[PBE+U] Sr3TiCr2O9 in P-3m1: volume = 12.4 Å^3/atom
[Stillinger-Weber (force field)] ordered CdS0.8Se0.2 in R3m, at 6 GPa: volume = 23.2 Å^3/atom
[DFT-PBEsol] Mo3Zr3Si2 in R32, (0001) plane strained biaxially by -1%: volume = 16.4 Å^3/atom
[DFT-PBEsol] CoPt in Pm-3m: volume = 13.1 Å^3/atom [experiment: CoPt (P4/mmm): volume 13.34 Å³/atom (diffraction)]
[DFT-PBEsol] WMoN2 in C2/m, +1.6% uniaxial strain along [010]: volume = 10.0 Å^3/atom
[optB88-vdW] AgBiO2 in R-3m: volume = 19.3 Å^3/atom
[PBE+D3(BJ)] W2Sn2S7Se in Pm: volume = 20.4 Å^3/atom
[SevenNet-l3i5 (machine-learned potential)] VNb4Ta3N8 in Cm, (001) plane strained biaxially by +1.2%: volume = 11.0 Å^3/atom
[MACE-MPA-0 (machine-learned potential)] AgNb in P4/nmm: volume = 18.2 Å^3/atom
[DFT-PBEsol] sinoite (Si2N2O): volume = 12.0 Å^3/atom [experiment: volume 11.76 Å³/atom (diffraction)]
[DFT-PBEsol] SrPbHf2S6 in Amm2: volume = 23.1 Å^3/atom
[MACE-MPA-0 (machine-learned potential)] CrCuO2 in C2/m, at 20 GPa (remark: doubtful: it relaxed to a cell whose proportions differ from the given one's by over 8%): volume = 10.4 Å^3/atom [experiment: CrCuO2 (R-3m) at ambient pressure: volume 10.91 Å³/atom (diffraction)]
[MACE-MPA-0+D3(BJ) (machine-learned potential)] O3-NaCoO2 in R-3m: volume = 9.6 Å^3/atom
[DFT-PBEsol] wurtzite InN in P63mc: volume = 15.5 Å^3/atom [experiment: volume 15.39 Å³/atom (diffraction)]
[DFT-r2SCAN] NiSi2 in Fm-3m, uniaxial strain ε = -3% along [001]: volume = 12.9 Å^3/atom [experiment: unstrained NiSi2 (Fm-3m): volume 13.17 Å³/atom (diffraction)]
[SCAN] IrO2 in P42/mnm: volume = 10.6 Å^3/atom [experiment: volume 10.68 Å³/atom (diffraction)]
[PBE+D3(BJ)] PtSnS2Se2 in P2/m: volume = 21.5 Å^3/atom
[DFT (LDA)] NbHf5N6 in P-3m1, (0001) plane strained biaxially by +1%: volume = 11.1 Å^3/atom
[RPBE] GaYO3 in P3m1 (remark: doubtful: it relaxed to a cell whose proportions differ from the given one's by over 8%): volume = 15.1 Å^3/atom
[DFT-PBE] TiPbO3 in R3m: volume = 13.0 Å^3/atom [experiment: TiPbO3 (P4mm): volume 12.67 Å³/atom (158 K, diffraction)]
[PW91] B2 AgMg in Pm-3m, (001) plane strained biaxially by -1.5%: volume = 18.3 Å^3/atom [experiment: unstrained AgMg (Pm-3m): volume 18.00 Å³/atom (diffraction)]
[DFT-PBEsol] CdGeAs2 in R3m, at 12 GPa: volume = 22.1 Å^3/atom
[PET-OMAD-S (machine-learned potential)] Pb3Cd4Sr4Te3 in Cm, (001) plane strained biaxially by -4.5%: volume = 30.3 Å^3/atom
[rev-vdW-DF2] WSnTe4 in P-6m2: volume = 28.1 Å^3/atom
[DFT-PBE] VTaO4 in Cmmm, (001) plane strained biaxially by +1.6%: volume = 11.5 Å^3/atom
[DFT-PBEsol] HfSiC2 in P3m1, 38% unlike-species pairs, P3m1 ordering: volume = 13.0 Å^3/atom
[MACE-MPA-0 (machine-learned potential)] GaInS3 in I4/mcm: volume = 20.5 Å^3/atom
[Stillinger-Weber (force field)] Zn2Cd2S3Se in P3m1, (0001) plane strained biaxially by +1%: volume = 23.1 Å^3/atom
[DFT (LDA)] Cr5Te8 in P-3m1, at 0.5 GPa: volume = 23.1 Å^3/atom
[DFT-PBEsol] Zn2SnSiO6 in R3: volume = 9.9 Å^3/atom
[DFT-PBEsol] Lu3AsSe3 in R3m: volume = 22.8 Å^3/atom
[SevenNet-l3i5 (machine-learned potential)] Fe2ScLiO4 in P4/mmm, at 6 GPa: volume = 10.8 Å^3/atom